Computed values

Task: estimate the GGA-PBE result for MgCo$_{2}$O$_{3}$ (space group No. 156) (remark: not the ground state).
Answer: formation energy -1.27 eV atom⁻¹

Q: What does GGA-PBEsol give for rock-salt silver bromide (space group No. 225) (+1% biaxial strain in the (111) plane, other dimensions held) (remark: without LO-TO splitting)?
A: The maximum zone-center phonon frequency (no LO-TO splitting) is 81 cm^-1.
Measurements on unstrained AgBr (Fm-3m) find a highest zone-centre phonon of 85 cm⁻¹ (25 K, far-infrared reflection).

Q: What does PET-OMat-S (machine-learned potential) give for perite (PbBiO$_{2}$Cl)?
A: The volume per atom is 20.5 Å3/atom.
As measured, PbBiO2Cl (Cmcm) has a volume of 19.49 Å³/atom (diffraction).

Q: What does GGA-PBEsol give for In$_{3}$AlP$_{4}$ (space group No. 156)?
A: The elastic stiffness c33 is 142.0 GPa and the elastic stiffness c44 is 28.10 GPa.

Q: What does GGA-PBEsol give for GaN (space group P63/mmc) (at 10 GPa)?
A: The elastic stiffness c33 is 237.0 GPa and the elastic stiffness c44 is 116.9 GPa.

Q: What does GGA-PBEsol give for Zn$_{4}$S$_{2}$SeTe (space group No. 156) (P3m1 order with 30% unlike pairs)?
A: The mass per unit volume is 5.012 g/cm^3, the mean distance to the closest neighbouring atom is 2.378 Å, the unit cell dimension a is 3.956 Å and the c-axis lattice parameter is 26.02 Å.

Task: estimate the HSE06 hybrid DFT result for cesium tin chloride (space group No. 221) (on the lattice of CsSnBr3).
Answer: theoretical direct band gap 2.084 eV
When unstrained CsSnCl3 (cubic perovskite, Pm-3m) is measured, the band gap is 2.83 eV (powder, 300 K, UV-visible diffuse reflectance).

Q: What does GGA-PBEsol give for Cd$_{2}$HgZnS$_{4}$ (space group No. 8)?
A: The average distance from the S site to its first coordination shell is 2.542 Å.

Task: estimate the MACE-MPA-0 (machine-learned potential) result for KSbO2 (space group R-3m).
Answer: volume per atom 17.3 Å3/atom

Task: estimate the PET-OMat-S+D3(BJ) (machine-learned potential) result for Cs6ZnSnSe6 (space group Cm).
Answer: modulus of rigidity (Hill average) 5.36 GPa and E$_{Hill}$ 14.34 GPa

Task: estimate the MACE-MPA-0 (machine-learned potential) result for PbZnTe$_{2}$ (space group No. 160) (remark: without LO-TO splitting).
Answer: maximum zone-center phonon frequency (no LO-TO splitting) 167 cm^-1

Q: What does GGA-PBEsol give for cubic Mn$_{3}$Ga (space group No. 225) (remark: not the ground state)?
A: The formation energy is -0.02 eV atom⁻¹.